Q: What does r2SCAN+U give for tetragonal lanthanum nickel manganite (I4/m)?
A: The total magnetic moment per atom is 0.50 μB/atom.
When La2NiMnO6 (P21/c) is measured, the net moment is 0.495 μB/atom (roughly, at 5 K, from the saturation magnetisation, on a polycrystal).

Q: What does r2SCAN+rVV10 give for monoclinic Ba3NaSiSb (P21/m)?
A: The total magnetic moment per atom is 0.00 μB/atom.

Q: What does DFT (r2SCAN) give for orthorhombic LiBe2BO3F2 (Ccc2)?
A: The total magnetic moment per atom is 0.00 μB/atom.

Task: estimate the DFT (r2SCAN) result for LiGeBr3 (R3c).
Answer: total magnetic moment per atom 0.00 μB/atom

Q: What does DFT (r2SCAN) give for hexagonal CdMgCa (P-6m2)?
A: The total magnetic moment per atom is 0.00 μB/atom.

Q: What does r2SCAN+rVV10 give for hexagonal LaCaNaH6 (P-6)?
A: The total magnetic moment per atom is 0.00 μB/atom.

Task: estimate the DFT (r2SCAN) result for MoAl4 (Im-3m).
Answer: total magnetic moment per atom 0.00 μB/atom

Task: estimate the r2SCAN+rVV10 result for hexagonal magnesium boron nitride (P-6m2).
Answer: total magnetic moment per atom 0.00 μB/atom

Q: What does DFT (PBEsol) give for tetragonal Al2Pd2Sr (I4/mmm)?
A: The total magnetic moment per atom is 0.00 μB/atom.

Q: What does hybrid DFT (HSE06) give for orthorhombic ZnLuKSe3 (Cmcm)?
A: The total magnetic moment per atom is 0.00 μB/atom.

Q: What does r2SCAN+rVV10 give for hexagonal HgK6Te4 (P63mc)?
A: The total magnetic moment per atom is 0.00 μB/atom.

Q: What does DFT (r2SCAN) give for cubic InRhNbLi (F-43m)?
A: The total magnetic moment per atom is 0.00 μB/atom.